First-principles data

the study of a defect in HSE06 (with r²SCAN+rVV10's lattice and size correction) run on BiInS3 (space group P21/m), Ru on Bi's site finished: defect's donor level by HSE06, below the conduction-band bottom = 1.49 eV, defect's acceptor level by HSE06, above the valence-band top = 1.15 eV, defect's deepest level by HSE06, from the nearer band edge = 0.85 eV
r2SCAN meta-GGA run on InGaO3 (space group Ibca) finished: volume = 11.5 Å³/atom; vs experimental value: InGaO3 (P63/mmc): volume = 11.42 Å³/atom (diffraction)
a hydrogen-like model (on r²SCAN's band mass) run on rhombohedral Ga₄HgSb₄Te (space group R3m), interstitial lithium atom (Liᵢ) (remark: a hydrogen-like estimate) finished: defect's donor level, below the conduction-band bottom = 0.00 eV, defect's deepest level, from the nearer band edge = 0.00 eV
HSE06 hybrid DFT run on monoclinic Nb₃BiO₉ (space group P2₁/m) finished: volume = 12.9 Å³/atom
r2SCAN meta-GGA run on Hf2TiN3 (space group I4/mmm), interstitial B (remark: with the framework broken) finished: binding energy of one added B atom = -3.23 eV
r2SCAN meta-GGA run on orthorhombic Ho₃Te₂ (space group Pnma) finished: adsorption energy of H by r2SCAN = -1.291 eV
r2SCAN meta-GGA run on Sr2Zn5Ga3 (space group P4mm) finished: energy of formation = -0.37 eV/atom
r²SCAN+rVV10 run on monoclinic PdCd₄Ag₈Ge₃Te₁₂Se₄ (11-2) surface (space group Cm) (remark: perhaps lowered by a distortion) finished: surface energy = 0.41 J/m2
r2SCAN meta-GGA run on orthorhombic Ga₃O₃N (110) surface (space group Imm2) finished: ionization energy = 5.45 eV
r2SCAN meta-GGA run on LuYO3 (space group Pnma) finished: density = 7.69 g/cm³, energy above competing phases = 74 meV/atom, cohesive energy = 7.19 eV/atom
r²SCAN+rVV10 run on orthorhombic InSm₂Te (space group Cmcm) finished: energy of the cheapest swap of two unlike atoms = 0.86 eV
r²SCAN with the RPA's correction run on ZnTe (space group F-43m), neutral Zn vacancy finished: energy of a vacancy of Zn with the RPA's correction = 2.98 eV
r²SCAN+rVV10, against HSE06's band edges run on Cu2Ga2Te3S (space group C2), W on Cu's site finished: defect's donor level, below the conduction-band bottom = 0.71 eV, defect's acceptor level, above the valence-band top = 0.76 eV, defect's deepest level, from the nearer band edge = 0.71 eV
r2SCAN meta-GGA run on rhombohedral ordered In₀.₅Al₀.₅O (space group R-3m), interstitial chlorine atom (Clᵢ) (remark: with one O atom pushed out of its site) finished: volume that one added Cl atom takes up = 29.0 Å³
r²SCAN+rVV10 run on rhombohedral ordered Ba₀.₅Sr₀.₅O (space group R-3m) finished: energy of formation = -2.92 eV/atom
r2SCAN meta-GGA run on triclinic Hf₁₁N₁₂ (space group P-1) finished: bulk modulus = 264 GPa
r²SCAN+rVV10 run on monoclinic Mo₁₁OsHf₆O₄₈ (space group Cm) finished: energy of formation = -2.48 eV/atom
the study of doping limits (r²SCAN, against HSE06's band edges) run on orthorhombic Zr₂SrO₅ (space group Pnma) finished: n-type doping limit below the conduction-band bottom = 0.87 eV, p-type doping limit above the valence-band top = 1.48 eV
r2SCAN meta-GGA run on monoclinic Na₄GaTiSi₂O₁₂P (space group Cc) finished: volume = 11.5 Å³/atom
DFT (PBEsol) run on monoclinic VNb₂C₂ (010) surface (space group C2/m) finished: work function = 4.19 eV
r2SCAN meta-GGA run on Cu7Ag (space group Fm-3m) finished: energy of formation = 0.07 eV/atom
r2SCAN meta-GGA run on Zr2NbC2 (space group C2/m) finished: density = 6.74 g/cm³, energy above competing phases = 14 meV/atom, cohesive energy = 7.42 eV/atom, states at Fermi level = 0.29 per eV per atom
r2SCAN meta-GGA run on cubic Ru₃Ta (110) surface (space group Pm-3m) finished: surface energy = 2.80 J/m2
r²SCAN+U run on triclinic V₁₅InCa₁₆O₄₈ (space group P-1) finished: volume = 10.9 Å³/atom